Computed values

With hybrid DFT (HSE06), we obtain for the (11-20) facet of Sc2SnN (R-3m, No. 166) (4.9 Å film) a density of states within about 0.2 eV of the Fermi energy of 0.618 states/eV per atom.
Calculations on the (110) facet of FePdAl2 (P4/mmm, No. 123) (4.1 Å film) with DFT (PBEsol) yield a calculated energy gap of 0.0 eV.
With hybrid DFT (HSE06), we obtain for cubic strontium ferrate(IV) a calculated energy gap of 0.0 eV. Experimentally, SrFeO3 (Pm-3m) has a band gap of 0.0 eV (film, ellipsometry).
Calculations on ordered Ta0.5Nb0.5Mo (P4/mmm, No. 123) with DFT (PBEsol) yield a frequency of the lowest Γ-point optical mode (negative values denote imaginary frequencies) of 120.1 cm⁻¹.
Calculations on Zn substituting for Cd (site 1 of 3) in Cd6S5Se (P-4m2) (1 in 12) with hybrid DFT (HSE06) yield a calculated maximum gap around the Fermi energy of 1.984 eV and a calculated energy of the lowest unoccupied state relative to the highest occupied state of 1.984 eV.
With hybrid DFT (HSE06), we obtain for the (11-20) facet of CoCu3 (P-6m2, No. 187) (6.2 Å film) a calculated energy gap of 0.0 eV.
Calculations on the Pt_Au defect in BaAu4Bi (F-43m, No. 216) (1 in 16) with optPBE-vdW (remark: doubtful: it includes the strain energy of another functional's geometry) yield an energy of substitution of 0.2 eV.
Calculations on a neutral Se vacancy (site 4 of 7) in Zr2Sn3S3Se7 (P1) (30-atom cell, from the pure elements) with rVV10 (remark: doubtful: it relaxed to a cell whose proportions differ from the given one's by over 8%) yield an energy of formation of 0.7 eV.
Calculations on ScZrNi2 (Fm-3m, No. 225) with SevenNet-l3i5 (machine-learned potential) yield an isotropic aggregate V_P of 4.991 km/s, a transverse elastic wave velocity in the polycrystal of 2.153 km/s and a θ_D from elastic constants of 285.0 K.
With DFT (PBEsol), we obtain for NbCrGaC (P63mc, No. 186) a density of states within about 0.4 eV of the Fermi energy of 0.662 states/eV per atom.
With DFT (r2SCAN), we obtain for La substituting for Ba in BaSr (P63/mmc) (1 in 18) an energy of substitution of 0.6 eV.
With DFT (r2SCAN), we obtain for Co9B2CSn3 (P-3m1, No. 164) (remark: doubtful: a missing or small moment may come from starting with too little spin, or none) an enthalpy of mixing ΔH_mix from the Pm-3m end members Co3BSn and Co3CSn of 13.08 meV per atom.
Calculations on the neutral S_Se defect (site 2 of 3) in Cd5SSe3Te (Cm, No. 8) (30-atom cell, from the pure elements) with PET-MAD-S 1.6+D3(BJ) (machine-learned potential) yield an energy of formation of -0.2 eV.
Calculations on the Ag_W defect in D019 WIr3 (1 in 6) with DFT (r2SCAN) yield a density of states within about 0.4 eV of the Fermi energy of 0.530 states/eV per atom.
Calculations on the Bi_Sb defect (next to 4 Ga) in Ga2AlSb3 (P31m, No. 157) (1 in 18) with PBEsol0 yield a calculated maximum gap around the Fermi energy of 1.393 eV and a calculated energy of the lowest unoccupied state relative to the highest occupied state of 1.393 eV.
With DFT (PBEsol), we obtain for the (10-10) facet of BaCu2Al (R-3m, No. 166) (6.2 Å film) a mean NN distance of 2.584 Å, a slab thickness between the outermost nuclei of 4.766 Å and a closest atom–atom distance of 2.339 Å.
Calculations on the neutral C_i defect in SrHgSn (Cmc21, No. 36) (24-atom cell, from the pure elements) with vdW-DF3-opt1 (remark: doubtful: it includes the strain energy of another functional's geometry) yield an energy of formation of 3.6 eV.
Calculations on Mn2ZrGe2 (I4/mmm, No. 139) with DFT (PBEsol) yield an elastic stiffness c13 of 111.9 GPa, an elastic stiffness c33 of 258.0 GPa, an elastic stiffness c44 of 91.83 GPa, a largest single-site spin moment (m_max) of 2.084 Bohr magnetons and a Poisson's ratio (Hill) of 0.308.
Calculations on the Co_Cu defect (site 3 of 3) in Pt6Cu5Al (C2/m, No. 12) (1 in 15) with DFT (r2SCAN) yield an a-axis lattice constant of 3.943 Å, a lattice constant b of 11.82 Å, a lattice parameter c of 6.983 Å, an average bond length at the dopant site (12 nearest neighbors) of 2.674 Å and a volume change per atom of 0.112 %.
Calculations on B1 lead selenide with DFT (r2SCAN) yield a calculated maximum gap around the Fermi energy of 0.671 eV and a calculated energy of the lowest unoccupied state relative to the highest occupied state of 0.671 eV. In the lab, it shows a band gap of 0.27 eV (cubic, 300 K).
With DFT (r2SCAN), we obtain for the (100) facet of WRuO4 (Cmmm, No. 65) (10.2 Å film) a density of states within about 0.2 eV of the Fermi energy of 0.586 states/eV per atom.
Calculations on the (11-20) facet of Mn4ZnGaC2 (P-6m2, No. 187) (7.1 Å film) with hybrid DFT (HSE06) (remark: doubtful) yield a WF of 4.0 eV.
Calculations on Ti substituting for Nb in Nb2Rh9Zn (P4/mmm) (25% Ti) with HSEsol yield a density of states within about 0.4 eV of the Fermi energy of 0.509 states/eV per atom.
With DFT (PBEsol), we obtain for the neutral Nb_Sc defect in Sc3NbO (Pm-3m, No. 221) (40-atom cell, from the pure elements) an energy of formation of 0.3 eV.
With DFT (r2SCAN), we obtain for the (110) surface of TiVFeCo (F-43m) (8.2 Å film) (remark: doubtful) a density of states within about 0.2 eV of the Fermi energy of 0.609 states/eV per atom, a degree of spin polarisation around E_F of 1.72 % and a largest single-site spin moment (m_max) of 2.096 Bohr magnetons.
Calculations on Rh3In (I4/mmm) with DFT (PBEsol) yield a volume of 15 Å3/atom.
Calculations on a neutral C interstitial in CaCu12 (C2/m) (26-atom cell) with vdW-DF yield a density of states within about 0.4 eV of the Fermi energy of 0.327 states/eV per atom.
With hybrid DFT (HSE06), we obtain for GeSi8C (Imm2, No. 44) a density of states within about 0.4 eV of the Fermi energy of 0.018 states/eV per atom.
With PET-OMat-S (machine-learned potential), we obtain for Sc2Se (I4/mmm) a volume of 20 Å3/atom.
With hybrid DFT (HSE06), we obtain for the (110) facet of Ca2Mg3La (P4/mmm, No. 123) (11.0 Å film) (remark: doubtful: it includes the strain energy of another functional's geometry) a surface energy γ of 0.6 J m⁻².
Calculations on the (110) surface of WTiO4 (Pmc21) (3.6 Å film) with hybrid DFT (HSE06) (remark: doubtful: this k-mesh is coarse for a metal) yield an electron affinity (EA) of 4.0 eV.
With DFT (PBEsol), we obtain for the (10-10) facet of EuCdSn (P63mc, No. 186) (12.7 Å film) a surface energy γ of 1.1 J m⁻².